First-principles data

[r²SCAN] As4La2Rh4Sr (Pmmm, #47): calculated electronic band gap = 0.00 eV
[r2SCANh] HgLi2PbTe4 (I-42m, #121): calculated electronic band gap = 0.67 eV
[HSE06] ordered Sc0.2Al0.8N (R3m, #160): calculated electronic band gap = 2.60 eV [experimental value: Sc0.2Al0.8N (alloy, P63mc): band gap = 5.0 eV (film, absorption edge from spectroscopic ellipsometry)]
[r2SCAN+rVV10] chalcopyrite BeCN2: calculated electronic band gap = 4.31 eV